First-principles data

r2SCAN+rVV10 run on MgAlSb (space group P-3m1) finished: average volume per atom = 24.8 A^3/atom
r2SCAN+rVV10 run on ordered AlGe0.75Si0.25Se (space group #6) finished: average volume per atom = 23.9 A^3/atom
r2SCAN+U run on Mg2FeScMo2O8 (space group #51) finished: average volume per atom = 11.6 A^3/atom
r2SCAN+rVV10 run on Cu4SnTe4 (space group P-1) finished: average volume per atom = 24.7 A^3/atom
r2SCAN+rVV10 run on AgGaNb2S5 (space group Pmn21) finished: average volume per atom = 18.9 A^3/atom
r²SCAN run on PaMoO4 (space group #109) finished: average volume per atom = 13.7 A^3/atom
r2SCAN+U+rVV10 run on FeNb2O7 (space group #65) finished: average volume per atom = 12.5 A^3/atom
r²SCAN run on Sr5PtC2S2 (space group Cmcm) finished: average volume per atom = 27.6 A^3/atom
r²SCAN run on CoPd5Te4 (space group #23) finished: average volume per atom = 19.3 A^3/atom
r2SCAN+rVV10 run on SnNbO3 (space group #2) finished: average volume per atom = 14.9 A^3/atom
r2SCAN+rVV10 run on Ge2SiS6 (space group #24) finished: average volume per atom = 22.8 A^3/atom
r2SCAN+U run on Cu2Ni2O5 (space group #13) finished: average volume per atom = 9.9 A^3/atom
r2SCAN+rVV10 run on La2Ni2Se5 (space group #36) finished: average volume per atom = 22.8 A^3/atom
r²SCAN run on PdHf2O5 (space group #5), NM calculation finished: average volume per atom = 11.8 A^3/atom
r²SCAN run on ScTi3Mn8 (space group #8) finished: average volume per atom = 14.8 A^3/atom
r2SCAN+rVV10 run on AlCO4 (space group #6) finished: average volume per atom = 15.8 A^3/atom
r2SCAN+rVV10 run on Ni3SnTe4 (space group #166) finished: average volume per atom = 21.3 A^3/atom
r²SCAN run on BaSc2O4 (space group #15) finished: average volume per atom = 14.0 A^3/atom; vs experiment: volume 14.05 Å³/atom (diffraction)
r2SCAN+U run on Li3MgNiCrMo2O8 (space group C222) finished: average volume per atom = 9.5 A^3/atom
r2SCAN+rVV10 run on ScTaF8 (space group #2) finished: average volume per atom = 11.6 A^3/atom
r2SCAN+rVV10 run on V3Se5 (space group C2/m) finished: average volume per atom = 20.2 A^3/atom
r2SCAN+rVV10 run on Mg3O2(SeO3) (space group Pnma) finished: average volume per atom = 10.5 A^3/atom
r²SCAN run on BaAlO2(O2) (space group #1) finished: average volume per atom = 15.6 A^3/atom
r2SCAN+U run on YCoB2O6 (space group #60), NM calculation finished: average volume per atom = 8.6 A^3/atom
r²SCAN run on CoTi2WN5 (space group C2/m) finished: average volume per atom = 10.4 A^3/atom
r²SCAN run on SrSnO (space group #11) finished: average volume per atom = 23.7 A^3/atom
r2SCAN+rVV10 run on SiTeSe (space group R-3m) finished: average volume per atom = 24.6 A^3/atom
r²SCAN run on Ta5CuC4 (space group #194) finished: average volume per atom = 12.2 A^3/atom
r2SCAN+rVV10 run on IrWSe5 (space group #147) finished: average volume per atom = 22.3 A^3/atom
r2SCAN+rVV10 run on Cu4AuPO4 (space group P-1) finished: average volume per atom = 12.1 A^3/atom
r²SCAN run on BeO6 (space group #122) finished: average volume per atom = 25.1 A^3/atom
r²SCAN run on Cs3SI (space group Cmcm) finished: average volume per atom = 52.5 A^3/atom